Calculated properties

HfMo$_2$Ti$_2$S$_5$Se$_5$ (Cm)
functional: r²SCAN+rVV10
calculated band gap: 0.0 eV

ordered SnS$_{1.2}$Se$_{0.8}$ (C2/m), freestanding sheet, 2 ML
functional: HSE06+D3
calculated band gap: 1.8 eV
lab value: bulk SnS1.2Se0.8 (alloy, P-3m1): optical gap = 1.71 eV (300 K, piezoreflectance)

MgBe$_7$C$_4$ (P-43m)
functional: DFT (r2SCAN)
calculated band gap: 1.3 eV

GaAlBAs3 (Imm2), (100) surface, 5.6 Å film
functional: DFT-PBEsol
calculated band gap: 0.0 eV

MgIr$_2$In (1 1 0) (Fm-3m), 4.5 Å thick film
functional: optB88-vdW
calculated band gap: 0.0 eV

FeCo4PdPt5Cu (Pm)
functional: DFT-PBEsol
calculated band gap: 0.0 eV

K2NiF4-type Ba$_2$ZrO$_4$ (1 0 0), 10.4 Å thick film
functional: hybrid DFT (HSE06)
calculated band gap: 3.6 eV

Cd$_4$AsSe$_2$I (1 0 0) (I-42m), 9.3 Å thick film
functional: hybrid DFT (HSE06)
calculated band gap: 1.9 eV

MgSc$_2$Au$_2$ (1 0 0) (P4/mbm), 15.3 Å thick film
functional: hybrid DFT (HSE06)
calculated band gap: 0.0 eV

Ba$_3$FeTaNbO$_9$ (P3m1)
functional: DFT-PBEsol
calculated band gap: 0.0 eV

Au2SnBi (Pmmn), (100) surface, 4.4 Å film
functional: BLYP
calculated band gap: 0.0 eV

YAuSi (Pnma)
functional: hybrid DFT (HSE06)
calculated band gap: 0.0 eV

CoPS (Pmn2$_1$)
functional: DFT (LDA)
calculated band gap: 0.0 eV
lab value: CoPS (pyrite-type derivative, tetragonal): band gap = 0.4 eV (298 K)

TaRhNiCu (1 0 0) (I-4m2), 5.7 Å thick film
functional: HSE12s
calculated band gap: 0.0 eV

ScHf$_2$N$_3$ (10-10) (P-3m1), 8.2 Å thick film
functional: DFT (r2SCAN)
calculated band gap: 0.0 eV

ScTiIr (P-62m)
functional: vdW-DF3-opt1
calculated band gap: 0.0 eV

fergusonite LuNbO$_4$ (0 1 0), 5.4 Å thick film
functional: DFT (r2SCAN)
calculated band gap: 4.4 eV

SrCaMgAsSb (1 0 0) (Cmc2$_1$), 9.0 Å thick film
functional: DFT (LDA)
calculated band gap: 0.7 eV

SrTcO3 (C2/m), (110) surface, 10.4 Å film
functional: vdW-DF3-opt1
calculated band gap: 0.6 eV

TiV$_2$Mo, film, in (110) orientation,, ~9 Å thick, outermost Ti replaced by Ta
functional: hybrid DFT (HSE06)
calculated band gap: 0.0 eV

Zn2Ga2Al3 (C2/m), (100) surface, 5.7 Å film
functional: HSE03
calculated band gap: 0.0 eV

Zr3TaSe8 (C2/m)
functional: HSE06+D3(BJ)
calculated band gap: 0.0 eV

WSnS$_3$Te (Imm2)
functional: WC
calculated band gap: 0.0 eV

Rb2K2BeAs2, (11-20) film, about 8 Å thick (on the ordered crystal's own axes), with Zn for the outermost Be
functional: HISS
calculated band gap: 0.9 eV